Computed values

PBEsol run on tetragonal Zn₄Cu₆VTa (space group I4/mmm) (remark: without LO-TO splitting) finished: highest Γ-point phonon frequency = 283 cm-1
PBEsol run on rhombohedral CsBrCl₂ (space group R-3m) finished: mass per unit volume = 3.674 g/cm^3, mean nearest-neighbor separation = 2.664 Å, unit cell dimension a = 6.148 Å, length of lattice vector c = 11.75 Å, mean distance between the cesium site and the 8 closest atoms = 3.553 Å
MS-PBEl run on Pt4AgTi4Cu (space group Pmm2) (remark: doubtful: it includes the strain energy of another functional's geometry) finished: enthalpy of mixing ΔH_mix from the Pmmm end members Pt₄AgCu₅ and Pt₄AgTi₅ = -42.96 meV per atom
PBEsol+DMFT run on monoclinic NiPtO₄ (space group P2/m) finished: maximum long-time d-shell magnetic moment in the paramagnetic phase = 0.077 μB, largest equal-time local magnetic moment of any d shell = 1.217 μB
r2SCAN+SOC run on trigonal VTe₂ (space group P-3m1) finished: largest magnitude of the atomic orbital moment μL = 0.028 μB
HSE06 run on monoclinic Ta₄W₅ (space group C2/m) finished: calculated band gap = 0.00 eV
SevenNet-0 (machine-learned potential) run on δ-WN, biaxially strained by +2% in the (10-10) plane finished: atomic volume = 10.6 Å³/atom [experiment: unstrained WN (P-6m2): volume 10.23 Å³/atom (diffraction)]
r2SCAN run on ZnAl2SiN4 (space group Pm) finished: calculated band gap = 2.99 eV